First-principles data

[DFT (PBEsol)] tetragonal RuCo2NiSi8 in P4/mmm, #123: formation energy per atom = -0.50 eV per atom
[DFT (PBE)] tetragonal ScFe5Sn2C2 in I4/mmm, #139 (remark: not the ground state): atomic volume = 13.0 A^3/atom
[LAK] face-centered cubic Co: bulk modulus K = 184 GPa; vs experimental value: bulk modulus = 187 GPa (fcc)
[r2SCAN meta-GGA] AlAs, +1.5% strain applied along the [001] axis: atomic volume = 23.0 A^3/atom; vs experimental value: unstrained AlAs (F-43m): volume = 22.67 Å³/atom (diffraction)
[r2SCAN meta-GGA] monoclinic Cs2AlGaS4 in C2, #5, -2.4% (001) biaxial strain: calculated band-gap energy = 3.87 eV
[DFT-LDA] GeO2 in I41/amd: atomic volume = 10.1 A^3/atom; vs experimental value: GeO2 (P42/mnm): volume = 9.21 Å³/atom (diffraction)
[Stillinger-Weber (force field)] trigonal ordered ZnS0.5Se0.5 in P3m1, #156, +1.5% (0001) biaxial strain: atomic volume = 21.8 A^3/atom
[DFT (PBE)] trigonal PbSi2Ge3 in P3m1, #156: calculated band-gap energy = 0.00 eV
[r2SCAN meta-GGA] 4H-SiC, -1% (11-20) biaxial strain: electron band mass = 0.34 m_e; vs experimental value: unstrained SiC (4H, P63mc): electron mass = 0.36 m_e (conductivity)
[SevenNet-l3i5+D3(BJ) (machine-learned potential)] tetragonal Zn4HfSiO8 in I-4, #82: bulk modulus K = 115 GPa
[DFT (PBE)] orthorhombic V2AuAl4 in Cmcm, #63: lattice constant a = 3.847 Å, b-axis length = 29.38 Å, lattice parameter c = 3.785 Å
[DFT-LDA] MgLa2WO6 in R-3: electronic density of states near the Fermi level (within about 0.2 eV) = 0.438 states/eV per atom
[PW91] rhombohedral Hf3Zr2C2N3 in R3m, #160, -0.8% (0001) biaxial strain: atomic volume = 12.2 A^3/atom
[DFT (PBEsol)] trigonal ordered SnS0.5Se0.5 in P3m1, #156, cell parameters taken from Pb2SSe: lowest q = 0 optical phonon frequency ν_opt (minus sign if imaginary) = 36.63 cm-1
[GW (G0W0@PBEsol)] orthorhombic GeHfO4 in Cmmm, #65: calculated band-gap energy = 3.20 eV
[TPSS] monoclinic IrRhCo2 in Cm, #8 (remark: doubtful: it includes the strain energy of another functional's geometry): formation energy per atom = 0.07 eV per atom